Benchmark for AgIn5Te8 (P-42m)

Lattice thermal conductivity at 300 K. Experiment gives 1.08 W/(m K) (thermal conductivity, polycrystal, 295 K, laser flash). Calculations give 1.568 W/(m K) with PBEsol, 1.8 W/(m K) with r²SCAN+rVV10, 1.97 W/(m K) with Boltzmann equation in PET-MAD, on a structure that the potential relaxed and DFT didn't, by the Boltzmann equation in a learned potential, 1.81 W/(m K) with Boltzmann equation in r²SCAN+rVV10, 1.993 W/(m K) with r2SCAN, 2.07 W/(m K) with Boltzmann equation in the hybrid HSE06, by the Boltzmann equation in HSE06, 2.041 W/(m K) with PET-MAD-S 1.6 (machine-learned potential), 1.91 W/(m K) with Boltzmann equation in r²SCAN and 1.34 W/(m K) with Boltzmann equation in PET-OMat, on a structure that the potential relaxed and DFT didn't, by the Boltzmann equation in a learned potential.

Band gap. In the lab it is 1.11 eV (optical). Calculations give 1.35 eV with HISS, 1.10 eV with HSE06, 0.57 eV with SCAN, 1.08 eV with G0W0 with spin-orbit coupling, 0.74 eV with r²SCAN+rVV10, 0.19 eV with LDA, 1.24 eV with mTASK, 0.29 eV with PBEsol, 1.03 eV with DD-r²SCANH with spin-orbit coupling, 1.09 eV with DD-RSH-CAM with spin-orbit coupling, 3.47 eV with M05-2X, 1.08 eV with an optimally tuned hybrid with spin-orbit coupling and 0.70 eV with r2SCAN.

Formation energy. In the lab it is -507.1 kJ/mol, or -0.3754 eV/atom (formation enthalpy, powder, 298 K, solid-state EMF at 420-489 K) and -507 kJ/mol, or -0.375 eV per atom (formation enthalpy, at 298 K, by electromotive force measurements). Calculations give -0.45 eV/atom with PET-MAD-S 1.6 (machine-learned potential), -0.433 eV/atom with HSE06, -0.397 eV/atom with r²SCAN+rVV10, -0.435 eV/atom with r2SCAN and -0.254 eV/atom with PBEsol.

Lattice constant c. In the lab it is 12.419 Å (powder X-ray diffraction) and 12.456 Å (polycrystal, powder X-ray diffraction). Calculations give 12.76 Å with r2SCAN.

Lattice constant a. Measurements give 6.195 Å (powder X-ray diffraction) and 6.212 Å (polycrystal, powder X-ray diffraction). Calculations give 6.282 Å with r2SCAN.